Simulation summary

Crystal  Symmetry  Case  Functional  Remark  V/N [Å³ per atom]  experiment
Cd3 Mg1 Te4  C2/m  -  r²SCAN  -  28.1  -
Au6 Hf3 Pd2 Sc1  I4mm  -  r²SCAN  -  17.9  -
Al1 Cu1 La1 Si2  I4mm  -  rVV10  -  18.9  -
Au4 In7 Pd1  P-43m  -  PBEsol  -  22.4  -
Ga4 Hg1 La2 Pd2 Zn1  C222  -  BEEF-vdW  -  21.1  -
Al3 As4 In1  P-43m  +1.6% uniaxial strain along [001]  r²SCAN  -  24.3  -
Ca1 Pt2 Zn3  P6/mmm  -  PBEsol  -  17.0  -
Al3 As3 Bi2 In2  R3m  -  PBEsol  -  28.3  -
γ-titanium monoaluminide  P4/mmm  -  optB88-vdW  -  16.1  -
Ag2 Hf1 Pd6 Zr3  I4mm  -  HSEsol  -  17.0  -
Ge2 O6 Zr1  P-31m  -  LDA  -  10.4  -
ZrPdNiGa  F-43m  -  r²SCAN  -  15.3  -
BaBePH  P3m1  -  r²SCAN  -  17.4  -
Cu8Al  I4/mmm  -  HSE06  -  12.2  -
Ag2 Cl6 Na1 Y1  R-3  -  r2SCANh+SOC  -  26.0  -
In1 Sc2 Zn1  Pmmm  -  MS-B86bl  -  20.7  -
Ni1 O6 Sc1 Si1 Y1  R3  -  r²SCAN  -  10.0  -
Mg1 N2 Ti1  R-3m  -  PBEsol  -  9.7  -
Mg3BN3 (magnesium boronitride)  P4/mmm  at 5 GPa  B1WC  -  10.1  Mg3BN3 (P63/mmc) at ambient pressure: volume = 12.46 Å³/atom (diffraction)
rutile tin(IV) oxide  -  -  PET-OMat-S (machine-learned potential)  -  12.6  volume = 11.92 Å³/atom (diffraction)
Hf1 S2 Se4 Sn2  P3m1  -  rVV10  -  25.6  -
C2 In1 Mn2  Cmmm  -  PBEsol  not the ground state  11.1  -
Pt1 Rh1  Pm-3m  -  TM  -  14.7  -
In1 N6 Sc5  Pmmm  -  r²SCAN  -  11.7  -
thortveitite-type scandium digermanate  C2/m  -  SevenNet-0 (machine-learned potential)  -  12.9  -
Al3 In2 P2 Sb3  R3m  at 2 GPa  PBEsol  -  26.6  -
Be2 S4 Se1 Zn3  I-4m2  -  r²SCAN  -  18.0  -
La3CuGeSe7  P63  -  HISS+SOC  -  25.7  volume = 25.46 Å³/atom (diffraction)
Pd3S2  R32  -  LDA  -  16.2  -
Ag1 Rh1 S2  R-3m  -  HSE06  -  19.3  -
La1 Mg2 Zn4  I4/mmm  -  PET-OMAD-S (machine-learned potential)  -  18.9  -
tetragonal silicon(IV) sulfide  -  -  PET-OMat-S (machine-learned potential)  -  23.3  volume = 21.34 Å³/atom (diffraction)